Computed values

rhombohedral GaAlO<sub>3</sub> (R3m), at p = 1 GPa / HSE06+D3(BJ) / calculated E<sub>g</sub>^dir: 4.359 eV; vs measured: GaAlO3 (alloy, R-3c): band gap = 6.45 eV (film, XPS energy-loss onset)
monoclinic ordered Zr<sub>0.25</sub>Ti<sub>0.75</sub>Si (Cm) / r2SCAN meta-GGA / N(E) within ~0.2 eV of E<sub>F</sub>: 0.359 states/eV per atom
tetragonal MgTiGa<sub>2</sub> (P4/mmm), uniaxial [001] strain of +0.8% / HSE06 hybrid DFT / calculated band gap: 0.0 eV
BeTe (F-43m) / GFN1-xTB (tight binding) / atomic volume: 21 A^3/atom
monoclinic EuCu<sub>2</sub>Sn<sub>2</sub> (C2/m), lattice fixed to that of CaCu<sub>2</sub>Sn<sub>2</sub> / HSE06 hybrid DFT / spin polarisation near the Fermi level: -0.59 % / largest local spin magnetic moment μ<sub>spin</sub>: 6.960 μB
tetragonal YRh<sub>2</sub>Sn (I4/mmm), under +1.5% shear between [110] and [001] / HSE06 hybrid DFT / N(E) within ~0.2 eV of E<sub>F</sub>: 0.259 states/eV per atom / ⟨v<sub>F</sub>⟩: 7.681 10⁵ m/s / ΔE vs. the undeformed cell: 0.862 meV/atom / shear component of the stress tensor: 1.052 GPa
rhombohedral Ti<sub>2</sub>Nb<sub>3</sub> (R-3m), lattice fixed to that of Ti<sub>2</sub>W<sub>3</sub> / r2SCAN meta-GGA / N(E) within ~0.2 eV of E<sub>F</sub>: 1.326 states/eV per atom / Drude ħω_p (rms average over x, y and z): 5.442 eV / basal-plane Drude plasma energy ħω_p: 5.618 eV / ħω_p,c: 5.072 eV / orientationally averaged ρλ figure of merit: 7.198 10⁻¹⁶ Ω m² / in-plane ρ<sub>0</sub> × λ (⊥ c): 6.751 10⁻¹⁶ Ω m²
Ni3CuSi2 (P6/mmm) / MACE-MPA-0 (machine-learned potential) / atomic volume: 13 A^3/atom
trigonal SrInSiH (P3m1) / MACE-MPA-0 (machine-learned potential) / atomic volume: 21 A^3/atom
trigonal Ga<sub>2</sub>AlP<sub>3</sub> (P3m1), (0001)-plane biaxial strain: -1% / GFN1-xTB (tight binding) / atomic volume: 22 A^3/atom
tetragonal YHfIr<sub>2</sub> (P4/mmm) / r2SCAN meta-GGA / atomic volume: 19 A^3/atom
monoclinic YScO<sub>4</sub> (Cm), (010)-plane biaxial strain: +2% / r²SCANh / calculated band gap: 5.0 eV
BaCuSn3 (I4mm), -1% biaxial strain in the (100) plane / r2SCAN meta-GGA / softest optical mode frequency at q = 0 (negative if unstable): 67.10 cm-1
cubic YZrLi<sub>2</sub> (Fm-3m) / DFT (PBEsol) / N(E) within ~0.2 eV of E<sub>F</sub>: 1.357 states/eV per atom / ⟨v<sub>F</sub>⟩: 2.298 10⁵ m/s / shear modulus (VRH average): 21.45 GPa / isotropic Young's modulus in the Voigt–Reuss–Hill (VRH) scheme: 55.22 GPa / c<sub>11</sub>: 55.73 GPa / c<sub>12</sub>: 36.94 GPa
trigonal InGa<sub>5</sub>N<sub>6</sub> (P3m1) / HSE06 hybrid DFT / calculated E<sub>g</sub>^dir: 1.890 eV
tetragonal Hf<sub>3</sub>C<sub>2</sub>N (I4/mmm) / r²SCAN+rVV10+SOC / atomic volume: 12 A^3/atom
monoclinic La<sub>2</sub>InSbTe<sub>6</sub> (Cm) / HSE06+D3(BJ) / atomic volume: 34 A^3/atom
Mo2STe3 (P-3m1) / r²SCAN+rVV10 / lattice constant a: 3.444 angstrom / unit cell dimension c: 27.58 angstrom / volumetric mass density: 7.112 g/cm^3 / nearest-neighbor distance averaged over all atoms: 2.623 angstrom / shortest S nearest-neighbour distance: 2.455 angstrom / distance from sulfur to the furthest atom in its first coordination sphere: 2.455 angstrom
monoclinic Li<sub>2</sub>Ba<sub>2</sub>ZrS<sub>5</sub> (C2/m), (001)-plane biaxial strain: +0.5% / HSE06 hybrid DFT / calculated band gap: 1.9 eV
SnGeSi4 (I-4m2), -0.75% biaxial strain in the (001) plane / r²SCAN0 / calculated E<sub>g</sub>^dir: 1.641 eV
trigonal BaSr<sub>2</sub>NbSn<sub>2</sub>O<sub>9</sub> (P3m1) / MACE-MPA-0 (machine-learned potential) (remark: without LO-TO splitting) / highest-frequency Γ mode without LO–TO splitting: 625 cm-1
monoclinic ordered PbMgSe<sub>0.5</sub>S<sub>0.5</sub>Te (Pm) / DFT (PBEsol) (remark: doubtful) / average ε<sub>∞</sub>: 12.45 / zero-frequency electronic refractive index (directional average): 3.528
hexagonal Hf<sub>2</sub>InN (P6<sub>3</sub>/mmc), (11-20) plane strained biaxially by +3%, remaining dimensions unchanged / PET-MAD-S 1.6 (machine-learned potential) (remark: without LO-TO splitting) / highest-frequency Γ mode without LO–TO splitting: 511 cm-1
AgCaYF6 (P3) / HSE06 hybrid DFT (remark: without LO-TO splitting) / highest-frequency Γ mode without LO–TO splitting: 410 cm-1